DFT results

PBEsol predicts that TiMoPtSi₃ (space group Amm2) has a volume of 14.3 Å³/atom.

r2SCAN predicts that body-centered cubic elemental gallium (space group Im-3m) has a volume of 18.2 Å³/atom. Experimentally, Ga (Cmcm) has a volume of 18.68 Å³/atom (257 K, diffraction).

PBEsol gives NaMgAsO₄ (space group I-4) a volume of 15.3 Å³/atom.

PET-MAD-S 1.6 (machine-learned potential) predicts that columbium (space group Cccm) has a volume of 18.5 Å³/atom. Experiment gives Nb (Im-3m) a volume of 18.56 Å³/atom (diffraction).

r2SCAN predicts that HfSiC₂ (space group R3m) (uniaxial strain ∥ [0001]: +1.5%) has a volume of 13.2 Å³/atom.

r2SCAN gives WPb3S4Se4 (space group R3m) a volume of 31.2 Å³/atom.

r2SCAN predicts that Sc3CoRh2Pt6 (space group C2/m) has a volume of 15.3 Å³/atom.

PBEsol predicts that MgGa₂Te₄ (space group I422) (pressurized to 2 GPa) has a volume of 27.0 Å³/atom.

PBEsol gives YScSi (space group I4/mmm) a volume of 22.1 Å³/atom.

r2SCAN gives Ta₁₁Cr (space group Cmmm) (pressurized to 8 GPa) a volume of 16.9 Å³/atom.

PBEsol predicts that ordered AgCl₀.₅I₀.₂₅Br₀.₂₅ (space group C2) has a volume of 28.2 Å³/atom.

HSE06+D3 predicts that C₆H₁₆O₁₄ (space group P-1) has a volume of 7.2 Å³/atom. When C6H16O14 (P-1) is measured, the volume is 7.50 Å³/atom (295 K, diffraction).